Calculated properties

r²SCAN run on Ti5HfN6 in No. 12 finished: formation energy from the elements = -1.92 eV per atom
r²SCAN run on Lu6Ca2SrO12 in No. 174 finished: mass density = 8.25 g/cm^3, E_compound − E_competing phases = 42 meV atom⁻¹, crystal binding energy relative to isolated atoms = 6.76 eV per atom
DD-RSH-CAM with spin-orbit coupling run on GaTaO4 (gallium tantalate) in No. 12 finished: theoretical band gap = 7.34 eV; vs measured: GaTaO4 (P2/c): band gap 4.61 eV (powder, diffuse reflectance)
r²SCAN run on CaYO2(O2) in Cm finished: volume = 13.9 Å³/atom
r2SCAN+rVV10 run on AgY3 in No. 62 finished: current spin polarization P (majority minus minority) = 0.00 %, square root of the Fermi-surface average of v_F² = 1.82 10⁵ m/s, smallest principal value of the plasma frequency tensor = 1.25 eV, ρ × λ = 60.5 10⁻¹⁶ Ω m², ρλ figure of merit along the optimum axis = 59.1 10⁻¹⁶ Ω m², resistivity–mean free path product along the least favorable axis = 62.7 10⁻¹⁶ Ω m²
r²SCAN run on (130) Ti3GeN surface in No. 63 finished: surface energy σ = 1.71 J m-2
r²SCAN run on Ag4SeO4Te in No. 198 finished: mass density = 6.65 g/cm^3, E_compound − E_competing phases = 117 meV atom⁻¹, crystal binding energy relative to isolated atoms = 3.20 eV per atom
r2SCAN+rVV10 run on ordered HgTe0.8S0.2 in No. 160 finished: spectral bandwidth of optical hyperbolicity = 0.00 eV, C* (CIE L*C*h) = 6, L* colour parameter = 68, CIE a* = -1, b* value = 6, flat-surface solar absorptance = 65 %